GdCo2B2 (I4/mmm): calculated and measured properties

### Lattice constant c
| source | value | notes |
|---|---|---|
| DFT-PBEsol | 9.416 Å | calculated |
| expt. | 9.561 Å | ThCr2Si2 type |
| expt. | 9.541 Å | 298 K |
| expt. | 9.54 Å | powder, X-ray diffraction |

### Net moment
| source | value | notes |
|---|---|---|
| DFT-HSE06 | 1.396 μB/atom | calculated |
| DFT-PBEsol | 1.401 μB/atom | calculated |
| TASK | 1.419 μB/atom | calculated |
| DFT-PBE | 0 μB/atom | calculated |
| PBEsol+SOC | 1.391 μB/atom | calculated |
| PBEsol+U | 1.423 μB/atom | calculated |
| HISS | 1.393 μB/atom | calculated |
| DFT-r2SCAN | 1.416 μB/atom | calculated |
| expt. | 1.28 μB | saturation moment per atom |
| expt. | 1.4 μB | saturation moment per atom, single crystal |

### Lattice constant a
| source | value | notes |
|---|---|---|
| DFT-PBEsol | 3.518 Å | calculated |
| expt. | 3.574 Å | body-centred tetragonal |
| expt. | 3.575 Å | ThCr2Si2 type |